## Au₂SiSb in R3m
HISS+SOC results
DOS within ~0.2 eV of EF: 0.387 states/eV per atom
average vF: 9.677 10⁵ m/s

## ordered Ge₀.₅Sn₂.₅C in P3m1
HSE06 hybrid DFT results
DOS within ~0.2 eV of EF: 0.311 states/eV per atom

## Ti₆Al₂C in P4/mmm, in the unit cell of Ti₆Ga₂C
optPBE-vdW results
DOS within ~0.2 eV of EF: 1.002 states/eV per atom

## RbCO3 in R-3c, -2.4% biaxial strain in the (11-20) plane
HSE06 hybrid DFT results
remark: doubtful: the average over energy may be far from the value at the Fermi level itself, and can even change the other way
DOS within ~0.2 eV of EF: 1.079 states/eV per atom

## LuO2 in P-1
HSE06 hybrid DFT results
DOS within ~0.2 eV of EF: 0.159 states/eV per atom

## La₂IrCuC in P4/mmm
r2SCAN meta-GGA results
DOS within ~0.2 eV of EF: 0.405 states/eV per atom
direction-averaged Drude plasma frequency: 4.046 eV
bare in-plane plasma frequency ωp,ab: 3.806 eV
c-axis Drude plasma frequency: 4.487 eV
directionally averaged resistivity–mean free path product: 19.32 10⁻¹⁶ Ω m²
ρλ figure of merit for basal-plane transport: 20.71 10⁻¹⁶ Ω m²

## MgPdZn₂ in P4/mmm
vdW-DF-cx results
DOS within ~0.2 eV of EF: 0.283 states/eV per atom
average vF: 11.21 10⁵ m/s

## YAg₂Al in P6₃/mmc, in the unit cell of YPd₂Al
HSE06 hybrid DFT results
DOS within ~0.2 eV of EF: 0.480 states/eV per atom

## CoPt₄Ni in P4/mmm, uniaxially strained by +0.75% along [100]
DFT-LDA results
DOS within ~0.2 eV of EF: 1.413 states/eV per atom
spin polarization near the Fermi level: -30.96 %
maximum site-projected spin moment: 1.858 μB

## TaRuNiCu in Pmmm, (001)-plane biaxial strain: -0.8%
HISS results
DOS within ~0.2 eV of EF: 0.117 states/eV per atom
ΔE vs. the undeformed cell: 2.443 meV atom⁻¹
average of the two in-plane principal stresses (tension taken as positive): -3.860 GPa

## BaAl2H2 in P-3m1, on the lattice of BaGa2H2
GGA-PBEsol results
DOS within ~0.2 eV of EF: 0.082 states/eV per atom

## Sc₃As₂S in P3̄m1
GGA-PBEsol results
DOS within ~0.2 eV of EF: 0.297 states/eV per atom
VRH shear modulus G: 63.55 GPa
Young's modulus E in the Hill approximation: 156.2 GPa
elastic constant C11: 175.1 GPa
elastic constant C12: 48.23 GPa
elastic constant C13: 64.80 GPa

## ScSn in Cmcm
WC results
DOS within ~0.2 eV of EF: 0.592 states/eV per atom
average vF: 4.234 10⁵ m/s

## Rb₂NaZnF₆ in Fm3̄m
rMS-RPBEl results
remark: doubtful: the average over energy may be far from the value at the Fermi level itself, and can even change the other way
DOS within ~0.2 eV of EF: 0.913 states/eV per atom

## AlB2-type CrB2 in P6/mmm, +2.25% shear strain between [1-100] and [11-20]
HSE06 hybrid DFT results
DOS within ~0.2 eV of EF: 0.172 states/eV per atom
spin polarization near the Fermi level: 7.10 %
maximum site-projected spin moment: 2.470 μB
ΔE vs. the undeformed cell: 3.506 meV atom⁻¹
shear stress σs: 6.237 GPa
observed: CrB2 (P6/mmm): ordered moment = 0.5 μB (for Cr, in a cycloidal order, by neutron scattering, on a very thin sample)

## Sc₂AgGa₃ in Pmm2, P = 4 GPa
BLYP results
DOS within ~0.2 eV of EF: 0.593 states/eV per atom

## Sc₃MoRu₄ in P4/mmm
HSE12 results
DOS within ~0.2 eV of EF: 0.305 states/eV per atom

## In₂Ga₂N₃As in Pmm2
HSE06 hybrid DFT results
DOS within ~0.2 eV of EF: 0.083 states/eV per atom
VRH shear modulus G: 53.58 GPa
Young's modulus E in the Hill approximation: 140.9 GPa
νH: 0.315
empirically predicted hardness HV: 8.091 GPa
longitudinal acoustic velocity (polycrystalline average): 5.574 km s⁻¹

## Ta₂Nb in P4/nmm
GAM results
DOS within ~0.2 eV of EF: 1.418 states/eV per atom
VRH shear modulus G: 74.82 GPa
Young's modulus E in the Hill approximation: 198.3 GPa
elastic constant C11: 259.3 GPa
elastic constant C12: 154.4 GPa
elastic constant C13: 154.4 GPa

## TiMoCo₆ in P4/mmm
HISS results
DOS within ~0.2 eV of EF: 0.310 states/eV per atom

## Ga₃AlP₂Sb₂ in P3m1, uniaxially strained by -1% along [112̄0]
GGA-PBEsol results
DOS within ~0.2 eV of EF: 0.052 states/eV per atom
ΔE vs. the undeformed cell: 0.707 meV atom⁻¹
uniaxial stress (+ tensile, − compressive): -0.932 GPa

## SrZn₂GeSi in I4mm
HISS results
DOS within ~0.2 eV of EF: 0.121 states/eV per atom

## MgPt2In in I4/mmm
HSE06 hybrid DFT results
DOS within ~0.2 eV of EF: 0.197 states/eV per atom
average vF: 12.38 10⁵ m/s
VRH shear modulus G: 65.04 GPa
Young's modulus E in the Hill approximation: 170.9 GPa
elastic constant C11: 215.5 GPa
elastic constant C12: 107.3 GPa

## NaRb₄NBr₂ in R3̄m
GGA-PBEsol results
DOS within ~0.2 eV of EF: 0.628 states/eV per atom